{"compound": "La2Zr3Zn2", "space_group": "R3m", "system": "(11-20) surface, 12.7 Å film", "method": "DFT-r2SCAN", "average distance from each atom to its closest neighbor [Å]": 2.933, "slab thickness between the outermost nuclei [Å]": 10.60, "shortest interatomic distance [Å]": 2.679}
{"compound": "CoPd", "system": "(0001)-oriented film, ≈8-Å-thick layer, film plane {111} in the underlying cubic frame, outermost Pd exchanged for Pt", "method": "PBEsol+SOC", "vacuum work function [eV]": 5.44}
{"compound": "PtCuTe4", "space_group": "No. 10", "system": "neutral copper-site vacancy (V_Cu), 48-atom supercell", "method": "SCAN+rVV10", "DOS near EF (about ±0.4 eV) [states/eV per atom]": 0.472}
{"compound": "TaWS3Se", "space_group": "No. 6", "method": "rVV10", "formation enthalpy [eV atom⁻¹]": -0.92}
{"compound": "L12 CrPt3", "space_group": "Pm-3m", "system": "Zn substituting for Pt, 1 in 24", "method": "PBEsol+DMFT", "largest lasting magnetic moment of any d shell in the paramagnetic regime [μB]": 3.578, "largest instantaneous d-electron local moment [μB]": 3.809}
{"compound": "antiperovskite La3AlN", "space_group": "No. 221", "system": "germanium-on-aluminum substitution (Ge_Al), 1 of 8 replaced", "method": "DFT-PBEsol", "ΔE_sub [eV]": -0.90}
{"compound": "KNbO3", "space_group": "No. 99", "system": "molybdenum-on-niobium substitution (Mo_Nb), 1 of 6 replaced", "method": "vdW-DF", "remark": "doubtful: it includes the strain energy of another functional's geometry", "ΔE_sub [eV]": 3.01}
{"compound": "ordered Sn0.2Ge0.8Se0.4Te0.6", "space_group": "No. 160", "system": "(11-20) face, thickness t = 4.1 Å", "method": "DFT-HSE06", "surface energy per unit area [J/m²]": 0.15}
{"compound": "Y3Cu2In3", "space_group": "P31m", "system": "neutral Cu-on-In antisite, 24-atom cell, from the pure elements", "method": "DFT-HSE06", "remark": "doubtful: it includes the strain energy of another functional's geometry", "defect formation energy [eV]": 0.92}
{"compound": "ordered Sn0.6Ge0.4", "space_group": "No. 8", "system": "antimony-on-germanium substitution (Sb_Ge) (next to 3 Ge and 1 Sn), 1 of 12 replaced", "method": "DFT-r2SCAN", "DOS near EF (about ±0.4 eV) [states/eV per atom]": 0.126}
{"compound": "K3PtH5", "space_group": "No. 127", "system": "iron-on-platinum substitution (Fe_Pt), 1 of 4 replaced", "method": "DFT-r2SCAN", "ΔE_sub [eV]": 2.96}
{"compound": "Ag2Cu2O3", "space_group": "No. 21", "method": "DFT-r2SCAN", "a [Å]": 8.312, "lattice parameter b [Å]": 10.72, "cell parameter along the c axis [Å]": 8.310}
{"compound": "IrPdCuGa", "space_group": "F-43m", "system": "Sn substituting for Ga, 1 in 8", "method": "DFT-r2SCAN", "DOS near EF (about ±0.4 eV) [states/eV per atom]": 0.352}
{"compound": "In2PAs", "space_group": "Pmm2", "system": "neutral In vacancy (site 3 of 5), 32-atom cell, from the pure elements", "method": "MACE-MPA-0 (machine-learned potential)", "defect formation energy [eV]": 2.50}
{"compound": "Ga4BNP4", "space_group": "No. 8", "system": "(010) face, thickness t = 3.6 Å", "method": "HSE03", "CBM depth below vacuum [eV]": 3.48}
{"compound": "SrP2", "space_group": "No. 14", "method": "DFT-HSE06", "calculated band-gap energy [eV]": 1.30, "experiment": "band gap = 1.3 eV (UV-vis spectroscopy)"}